* zinc-blende AlP in F-43m, +1.6% uniaxial strain along [001]: HSE06@PBE computed band gap 2.2 eV [measured: unstrained AlP (F-43m): band gap = 2.45 eV (300 K)]
* tetragonal Al2GaN3 in I4/mmm, No. 139, uniaxial strain ∥ [100]: +3%, transverse dimensions constant: DFT (PBE) computed band gap 2.3 eV [measured: Al2GaN3 (alloy, P63mc): band gap = 4.87 eV (film, optical transmittance and reflectance)]